First-principles data

When TiMoSi₄ (P2/c, #13) is calculated with PBEsol, the mean atomic volume is 13.5 A^3/atom.

When Al₄AsP₃ (P4̄3m, #215) is calculated with RPBE, the mean atomic volume is 21.9 A^3/atom.

When InCu₃O₂ (R3̄m, #166) is calculated with PBEsol, the mean atomic volume is 15.2 A^3/atom.

When Ga₅N₂P₂As (R3m, #160) is calculated with LDA, the mean atomic volume is 16.4 A^3/atom.

Measurements on Mg2Sn (Fm-3m) find a volume of 25.80 Å³/atom (diffraction). We ran PBEsol on antifluorite magnesium stannide and found that its mean atomic volume is 25.5 A^3/atom.

We ran PET-OMat-S+D3(BJ) (machine-learned potential) on InGaAsBi (R3m, #160) and found that its mean atomic volume is 30.3 A^3/atom.

We ran PBE on SrPbZrTiO₆ (Pmm2, #25) and found that its mean atomic volume is 13.9 A^3/atom.

We ran PBEsol on IrCS₄ (P2₁/c, #14) and found that its mean atomic volume is 17.6 A^3/atom.

We ran MACE-MPA-0+D3(BJ) (machine-learned potential) on NaMo₃Se₃ (P6₃/m, #176) and found that its mean atomic volume is 20.0 A^3/atom.

When HfTi2Nb3CN5 (Cm) is calculated with PBEsol, the mean atomic volume is 10.4 A^3/atom.

We ran PBEsol on BaAg2TiSe4 (I222) and found that its mean atomic volume is 25.9 A^3/atom.

When In2Te3 (F-43m) is measured, the volume is 35.18 Å³/atom (diffraction). We ran PBEsol on indium(III) telluride (Cm, #8) and found that its mean atomic volume is 35.0 A^3/atom.